Simulation summary

Formula, Symmetry, System, Theory, Remark, Volume [Å³/atom], experiment
TiZrSi2O8, I-4m2, -, GGA-PBEsol, -, 10.3, -
Sn2MgBaTe4, P2/m, -, r²SCAN+SOC, -, 34.2, -
Cs2RbBr3F6, C2/m, -, GGA-PBEsol, -, 29.5, -
ordered MnS0.25Te0.75, R3m, -, PET-OMat-S (machine-learned potential), not the ground state, 29.3, -
TiO2, Fd-3m, -, DFT-LDA, -, 23.6, TiO2 (P42/mnm): volume = 10.40 Å³/atom (diffraction)
CoN, F-43m, uniaxial strain ∥ [110]: -1.5%, DFT-LDA, -, 9.0, -
KAgZn3O4, Cm, +0.8% biaxial strain in the (010) plane, GGA-PBEsol, -, 13.4, -
Mg3GeSe4, I-42m, -, r²SCAN, -, 27.6, -
AlGaNP, P3m1, -, HSE, -, 15.4, -
Si2CSn, Fmm2, -3% biaxial strain in the (010) plane, HISS, -, 17.4, -
AuZrCl6, P-1, "(010) biaxial strain, ε = -2%", r²SCAN+D3(BJ)-ATM, -, 24.8, -
Sc2Mg2N2SO, I4/mmm, -, PBEsol+D3(BJ)-ATM, -, 11.9, -
NiCo, Pm-3m, -, GGA-PBEsol, -, 10.5, -
MoSnO4, P213, +1.5% biaxial strain in the (001) plane, GGA-PBEsol, -, 16.4, -
TaTi2, Cmcm, -, HSEsol+SOC, -, 17.1, -
In2MgSr, Fm-3m, -, r²SCAN, -, 27.6, -
Mo2TaS5Se, P3m1, -, BEEF-vdW, -, 20.4, -
RhSrGe3, I4mm, -, r²SCAN, -, 20.1, -
Ni2ZrSi2, Fmmm, -, DFT-LDA, -, 13.0, Ni2ZrSi2 (I4/mmm): volume = 13.61 Å³/atom (diffraction)
CuAu-ordered CuInS2, P-4m2, -, r²SCAN+D3(BJ)-ATM, -, 21.0, CuInS2 (I-42d): volume = 21.04 Å³/atom (diffraction)
Ba2BiTaO6, C2/m, -2% uniaxial strain along [001], r²SCAN, -, 15.7, -
RhIr2Mg3Si3, P-62m, -, DFT-LDA, -, 14.3, -
InNaLi2I4, P2/m, -, GGA-PBEsol, -, 31.1, -
Ga2Se3, R-3c, -, DFT-LDA, -, 20.8, Ga2Se3 (Cc): volume = 24.56 Å³/atom (diffraction)